Crystal, Space group, Method, Remark, Highest-frequency Γ mode without LO–TO splitting [cm⁻¹], measured
lithium cadmium vanadate, "Cmcm, no. 63", r²SCAN, without LO-TO splitting, 873, -
La2ZnSi3O10, "P-1, no. 2", r²SCAN, without LO-TO splitting, 970, -
delafossite copper indium oxide, -, HSE06, without LO-TO splitting, 675, "highest zone-centre phonon 678 cm⁻¹ (3-layer polytype, powder, Raman)"
NaZr2N3, "P-3m1, no. 164", r²SCAN, without LO-TO splitting, 629, -
Ba2HfSe4, "I4/mmm, no. 139", r2SCAN+rVV10, without LO-TO splitting, 242, -
titanium nitride fluoride, "Pmmn, no. 59", r2SCAN+rVV10, without LO-TO splitting, 668, -
Tl2CaZnF6, Fm-3m, HSE06, without LO-TO splitting, 471, -
vanadia, "Cmcm, no. 63", r²SCAN, without LO-TO splitting, 1019, V2O5 (Pmmn): highest zone-centre phonon 992 cm⁻¹ (Raman spectroscopy)
Na2BeF4, Fddd, r²SCAN, without LO-TO splitting, 852, -
lead diiodide, "P-62m, no. 189", r2SCAN+rVV10, without LO-TO splitting, 120, "PbI2 (layered hexagonal, P-3m1): highest zone-centre phonon 94.1 cm⁻¹ (film, 300 K, Raman)"
Ba2Ta2O7, Cmcm, r2SCAN+rVV10, without LO-TO splitting, 874, -
TlCN, "R3m, no. 160", r²SCAN, without LO-TO splitting, 2106, -
GaMoO4, C2/m, r2SCAN+D4, without LO-TO splitting, 854, -
ErScO3, R-3, r²SCAN, without LO-TO splitting, 632, -
tungsten oxytribromide, "C2/m, no. 12", r²SCAN, without LO-TO splitting, 466, -
K2ScTcO6, "Fm-3m, no. 225", r²SCAN, without LO-TO splitting, 847, -